Calculated properties

crystal & space group & case & lab value & theory & remark & result \\
\hline
KZn₄P₃ & R3̄m & Ga_Zn (4-fold site), 1 in 16 & - & HSE06 & doubtful: it includes the strain energy of another functional's geometry & substitutional energy 0.7 eV \\
CaFePN & P4/nmm, No. 129 & - & - & r²SCAN & - & DOS within ~0.4 eV of E$_{F}$ 0.342 states/eV per atom \\
Ti$_{3}$NTe & Cmcm, No. 63 & neutral point defect Te$_\text{Ti}$ (site 1 of 2), 30-atom cell, from the pure elements & - & HSE06 & doubtful: it includes the strain energy of another functional's geometry & E$_{form}$ 4.9 eV \\
Sc3PtZn3Si2 & P-62m & (10-10) surface, 11.3 Å film & - & HSE12s & - & work function φ 3.3 eV \\
Pt$_{3}$ZnSb$_{2}$ & Cmcm, No. 63 & - & - & r²SCAN+rVV10+SOC & - & E$_{form}$ -0.4 eV per atom \\
HfPtNiZn & I$\bar{4}$m2, No. 119 & neutral point defect Hf$_\text{Pt}$, 32-atom cell, from the pure elements & - & GGA-PBEsol & - & E$_{form}$ 2.8 eV \\
WPd$_{2}$(100) slab & Immm, No. 71 & 6.9 Å film & - & GGA-PBEsol & - & specific surface energy 2.8 J/m^2 \\
LaAuIn & Pnma, No. 62 & - & - & GGA-PBEsol & - & θ$_{D}$ from the mean sound velocity 178.7 K \\
RuIn$_{3}$ & - & (100)-oriented film, about 10 Å thick, with Al for the outermost In & - & GGA-PBEsol & - & mean nearest-neighbor separation 2.589 Å; distance between the outermost atomic planes 8.866 Å; distance from a substituted site to the nearest host atom in the film 2.422 Å \\
Rh2Pd3 & - & (0001) film, about 11 Å thick ({111} on the underlying cubic axes), with Co for the outermost Rh & - & LDA & - & magnetic moment per atom 1.0 μ_B/atom \\
K$_{2}$AgCuF$_{6}$ & I4/mmm, No. 139 & neutral point defect Vac$_\text{F}$, 30-atom cell, from the pure elements & - & LDA & doubtful: it includes the strain energy of another functional's geometry & E$_{form}$ 3.1 eV \\
Sr$_{2}$CaP$_{2}$O$_{8}$ & R$\bar{3}$m, No. 166 & point defect Sn$_\text{P}$, 1 in 8 & - & r²SCAN & - & unit cell dimension a 5.430 Å; unit-cell edge length c 19.59 Å; average distance from the dopant site to its 4 nearest neighbors 1.914 Å; ΔV/V (per-atom volumes) 3.506 % \\
Pb$_{3}$SnS$_{4}$(010) slab & P2$_{1}$/m, No. 11 & 4.1 Å film & - & GGA-PBEsol & - & conduction band minimum below the vacuum level 3.2 eV \\
Sc$_{2}$Cu$_{2}$Sn(100) slab & P4/mbm, No. 127 & 3.5 Å film & - & HSE06 & - & computed energy gap 0.0 eV \\
MnBi$_{2}$Te$_{4}$ & P$\bar{1}$, No. 2 & point defect Ti$_\text{Bi}$ (6-fold site), 1 in 8 & - & r²SCAN & not the ground state & total magnetization of the cell 21 Bohr magnetons; maximum local spin moment 4.558 Bohr magnetons \\
La$_{2}$PdO$_{2}$ & I4/mmm, No. 139 & point defect Gd$_\text{La}$, 1 in 10 & - & HSE06 & - & substitutional energy 0.0 eV \\
YIr$_{2}$GaSi & P4/nmm, No. 129 & - & - & vdW-DF & - & DOS within ~0.4 eV of E$_{F}$ 0.513 states/eV per atom \\
Pt$_{2}$Pd(110) slab & I4/mmm, No. 139 & 7.8 Å film & - & GGA-PBEsol & - & specific surface energy 2.1 J/m^2 \\
D03 Mn$_{3}$Si & - & - & band gap 0 eV (a metal, no gap) & LDA & - & computed energy gap 0.0 eV \\
Nb$_{2}$Ru & P$\bar{3}$m1, No. 164 & - & - & vdW-DF2 & doubtful: it includes the strain energy of another functional's geometry & E$_{form}$ -0.2 eV per atom \\
FeCoNi(001) slab & Pnma, No. 62 & 11.2 Å film & - & GGA-PBEsol & - & mean nearest-neighbor separation 2.394 Å; film thickness (nucleus to nucleus) 9.710 Å; shortest interatomic contact 2.350 Å \\
TaIr$_{7}$ & Fm$\bar{3}$m, No. 225 & neutral point defect Vac$_\text{Ir}$ (next to 10 Ir and 2 Ta), 32-atom cell & - & OFR2 & - & DOS within ~0.4 eV of E$_{F}$ 0.805 states/eV per atom \\
Ir$_{2}$Co(100) slab & C2/m, No. 12 & 4.7 Å film & - & GGA-PBEsol & - & magnetic moment per atom 0.4 μ_B/atom \\
RhPt2Sn4 & R-3m & (10-11) surface, 7.2 Å film & - & r²SCAN+SOC & doubtful: it includes the strain energy of another functional's geometry & specific surface energy 0.9 J/m^2 \\